DFT results

La1 Lu1 O6 Sc2 (No. 164)
functional: PBE
atomic volume: 14.3 Å³/atom

calcite-type ScBO₃, biaxial ε_∥ = -1%, (112̄0) plane
functional: PBE
atomic volume: 10.2 Å³/atom
experiment: unstrained ScBO3 (R-3c): volume = 9.93 Å³/atom (diffraction)

Al2 Ni1 Zn1 Zr2 (No. 12)
functional: PET-OMAD-S (machine-learned potential)
atomic volume: 16.4 Å³/atom

WC-type NbN (P-6m2), +1% biaxial strain in the (0001) plane
functional: r2SCAN
atomic volume: 11.0 Å³/atom
experiment: unstrained NbN (P-6m2): volume = 10.44 Å³/atom (diffraction)

Cu2 Ru1 Ta1 (No. 123)
functional: RPBE
atomic volume: 14.2 Å³/atom

Na1 O10 Sr2 Ta3 (No. 123)
functional: SevenNet-l3i5+D3(BJ) (machine-learned potential)
atomic volume: 14.7 Å³/atom

Ag2 Cd1 Sn1 (No. 225), under 12 GPa pressure
functional: LDA
atomic volume: 17.1 Å³/atom

Ag1 Al1 (No. 65), under 2.5 GPa pressure
functional: PBE
atomic volume: 16.8 Å³/atom
experiment: Ag1 Al1 (R-3m) at ambient pressure: volume = 17.18 Å³/atom (diffraction)

Cl3 Cs1 Mn1 (No. 166)
functional: PBEsol
remark: not the ground state
atomic volume: 26.9 Å³/atom
experiment: volume = 27.94 Å³/atom (diffraction)

Al3 Co1 Ti1 W1 (No. 38)
functional: SevenNet-0 (machine-learned potential)
remark: doubtful: it relaxed to a cell whose proportions differ from the given one's by over 8%
atomic volume: 14.4 Å³/atom

BaMg2Bi2 (P-3m1), +3% biaxial strain in the (0001) plane
functional: PBE
atomic volume: 36.3 Å³/atom
experiment: unstrained BaMg2Bi2 (P-3m1): volume = 33.63 Å³/atom (diffraction)

Bi1 C2 Nb1 (No. 160)
functional: PBE+D3(BJ)
atomic volume: 18.3 Å³/atom

ZrMoCN (P3m1)
functional: PET-MAD-S 1.6 (machine-learned potential)
atomic volume: 11.7 Å³/atom

wurtzite ZnS (P63mc), +3% uniaxial strain along [1-100]
functional: PBE
atomic volume: 20.5 Å³/atom
experiment: unstrained ZnS (P63mc): volume = 19.81 Å³/atom (diffraction)

Cr3 O2 Se1 (No. 187), under 5 GPa pressure
functional: PBEsol
remark: doubtful
atomic volume: 12.5 Å³/atom

Pt1 S4 Zr1 (No. 10), biaxial ε_∥ = +0.8%, (100) plane
functional: PBE+D3(BJ)
atomic volume: 19.9 Å³/atom

γ-MoC (P-6m2), +0.5% uniaxial strain along [0001]
functional: PBE
atomic volume: 10.4 Å³/atom

S1 Se3 Ta1 W1 (No. 6), +3% strain applied along the [100] axis
functional: PBE+D3(BJ)
atomic volume: 20.4 Å³/atom

Al1 K1 Mo2 O8 (No. 164), under 4.5 GPa pressure
functional: PET-OMat-S (machine-learned potential)
atomic volume: 14.8 Å³/atom

RuCuAl (F-43m)
functional: vdW-DF2
atomic volume: 16.6 Å³/atom

C2 Ge2 Pb1 Si3 (No. 35), under 5 GPa pressure
functional: GFN1-xTB (tight binding)
atomic volume: 16.6 Å³/atom

Ge5Si (Imm2), +1.5% biaxial strain in the (001) plane
functional: GFN1-xTB (tight binding)
atomic volume: 24.3 Å³/atom

ordered Si₀.₅Sn₀.₅ (No. 166)
functional: PBE
atomic volume: 27.7 Å³/atom

I1 Li1 (No. 225)
functional: PBEsol
atomic volume: 25.7 Å³/atom
experiment: volume = 27.00 Å³/atom (diffraction)